Computed values

Task: estimate the PBEsol result for CsCuO2 [Cmcm] (+0.75% biaxial strain in the (001) plane).
Answer: volume 21.8 Å³ per atom
When unstrained CsCuO2 (Cmcm) is measured, the volume is 21.59 Å³/atom (diffraction).